Within r²SCAN, CaSnO3 (Cmcm) is found to have an electron effective mass of 0.35 m0.
CsKNbVN4 (#25) (2:2 superlattice) was studied in HSE (remark: doubtful), where its mh* (harmonic average over directions) equals 0.373 m0.
Within PET-MAD-S 1.6 (machine-learned potential), NbAsP (#10) (1:1 superlattice) is found to have a shear modulus (VRH average) of 77.09 GPa, an E_VRH of 189.6 GPa, a VRH Poisson's ratio of 0.230, an aggregate compressional wave velocity VP of 5.872 km s⁻¹, a polycrystalline transverse sound velocity of 3.477 km s⁻¹ and a ΘD (elastic) of 443.7 K.
Y6Ru4ZnCd (P4/mmm) (2 + 2 superlattice) was studied in PET-OMAD-S (machine-learned potential), where its V/N equals 20 Å³ per atom.
Fe4Co2SiGe (#31) (2:2 superlattice) was studied in r²SCAN, where its density of states within about 0.4 eV of the Fermi energy equals 0.573 states/eV per atom, its near-EF spin polarization equals -24.49 % and its highest spin magnetic moment among all atomic sites equals 2.804 Bohr magnetons.
Co8N (#225) was studied in r²SCAN (remark: doubtful: it includes the strain energy of another functional's geometry), where its formation energy equals 0.1 eV/atom.
Within r2SCAN+SOC, CeAuGe (#186) is found to have a net magnetic moment μ of 0.3 μ_B/atom.
BaPtRuGe2 (#119) was studied in r²SCAN, where its V/N equals 22 Å³ per atom.
Within GGA-PBEsol, NbRuCoAl (#216) is found to have a net magnetic moment μ of 0.2 μ_B/atom.
CaCoSi (P4/nmm) was studied in HSE, where its density of states within about 0.4 eV of the Fermi energy equals 0.367 states/eV per atom.
Mg4SSe3 (#121) was studied in GGA-PBEsol (remark: doubtful), where its mh* (harmonic average over directions) equals 0.541 m0.
Ni2Al3 (#139) was studied in GGA-PBEsol, where its density of states within about 0.4 eV of the Fermi energy equals 0.283 states/eV per atom.
wurtzite GaP (#186) was studied in GGA-PBEsol, where its elastic modulus C44 equals 42.65 GPa, its VRH Poisson's ratio equals 0.243, its empirically estimated Vickers hardness equals 7.940 GPa, its aggregate compressional wave velocity VP equals 6.093 km s⁻¹, its polycrystalline transverse sound velocity equals 3.552 km s⁻¹ and its ΘD (elastic) equals 431.7 K. As measured, GaP (F-43m) has a Poisson's ratio of 0.244 (isotropic average of measured elastic constants), a Knoop hardness of 9.45 GPa (25 g load, varies by ±1550 MPa with indenter orientation), a longitudinal speed of sound of 6.33 km/s and a transverse speed of sound of 3.75 km/s. As measured, GaP (zincblende, F-43m) has a Debye temperature of 445 K.
ZrNbFe (Pmmn) (2 + 2 superlattice) was studied in GGA-PBEsol, where its density of states within about 0.4 eV of the Fermi energy equals 0.898 states/eV per atom, its near-EF spin polarization equals 1.59 %, its highest spin magnetic moment among all atomic sites equals 0.913 Bohr magnetons, its MCA energy (positive for easy-axis anisotropy) equals 0.010 meV per atom, its MCA energy density (+ easy axis, − easy plane) equals 0.103 MJ/m³ and its local orbital moment on the most magnetic species equals 0.020 Bohr magnetons.
Pd2AlSn (#14) (2:2 superlattice) was studied in GGA-PBEsol, where its density of states within about 0.4 eV of the Fermi energy equals 0.282 states/eV per atom, its shear modulus (VRH average) equals 50.69 GPa, its E_VRH equals 134.7 GPa, its VRH Poisson's ratio equals 0.329, its aggregate compressional wave velocity VP equals 4.771 km s⁻¹ and its polycrystalline transverse sound velocity equals 2.410 km s⁻¹.
Within LDA, Mo4C3 (R-3m) is found to have a formation energy of 0.0 eV/atom.
Within HSE, TiTaCu (#129) is found to have a formation energy of 0.0 eV/atom.
Within OFR2, TaTiIr2Rh2Zn2 (#115) (2:2 superlattice) (remark: doubtful: it includes the strain energy of another functional's geometry) is found to have a formation energy of -0.7 eV/atom.
LiCu3 (#139) was studied in GGA-PBEsol, where its formation energy equals 0.0 eV/atom.
Ta2Zr2In2AlGa (P4mm) (1 + 1 superlattice) was studied in WC, where its density of states within about 0.4 eV of the Fermi energy equals 0.516 states/eV per atom.
ZnInAsSe (#160) was studied in SevenNet-0 (machine-learned potential), where its formation energy equals -0.4 eV/atom.
MoCo4Pt (#216) was studied in r²SCAN (remark: doubtful), where its V/N equals 12 Å³ per atom.
Lu2SbBi (#166) was studied in r²SCAN, where its calculated band gap equals 0.0 eV.
SrFeCoP2 (I-4m2) was studied in MACE-MPA-0 (machine-learned potential), where its elastic modulus C44 equals 35.30 GPa, its largest normal-mode wavenumber at the simulation cell's Brillouin-zone center equals 351.2 cm^-1, its VRH Poisson's ratio equals 0.287, its aggregate compressional wave velocity VP equals 5.365 km s⁻¹, its polycrystalline transverse sound velocity equals 2.932 km s⁻¹ and its ΘD (elastic) equals 382.9 K.
Within PET-OMat-S (machine-learned potential), CrCoCuIn (P4/nmm) (1 + 1 superlattice) is found to have a V/N of 14 Å³ per atom.
Within GGA-PBEsol, Cd4SSeTe2 (#82) is found to have a calculated band gap of 0.6 eV.
Within PBEsol+DMFT, Mn2Co4SiGe (#123) (1:1 superlattice) is found to have a largest persistent d-electron local moment in the paramagnet of 3.370 Bohr magnetons and a highest instantaneous on-site magnetic moment of the d electrons of 3.553 Bohr magnetons.
Within HSE, Tl2Ag2SeS (P4mm) (1 + 1 superlattice) is found to have a formation energy of -0.3 eV/atom.
Within vdW-DF2, TiGaRuIr (R-3m) (4 + 4 superlattice) (remark: doubtful: it includes the strain energy of another functional's geometry) is found to have a formation energy of -0.5 eV/atom.
IrRuO4 (#14) (1:1 superlattice) was studied in GGA-PBEsol, where its formation energy equals -1.0 eV/atom.
FeNiCo6Al4 (#47) (1:1 superlattice) was studied in PBEsol+DMFT, where its calculated band gap equals 0.0 eV.
Within Stillinger-Weber (force field), Cd2Hg2SeTe3 (#156) (4:4 superlattice) is found to have a V/N of 32 Å³ per atom.